Computed values

| compound | symmetry | case | method | cell volume per atom [Å³ per atom] | experiment |
|---|---|---|---|---|---|
| beta-Si3N4 | - | initialized in the P63 phase | DFT (PBEsol) | 10.5 | volume 10.39 Å³/atom (200 K, diffraction) |
| Zr3Nb3C4 | P3m1 | - | DFT (r2SCAN) | 14.6 | - |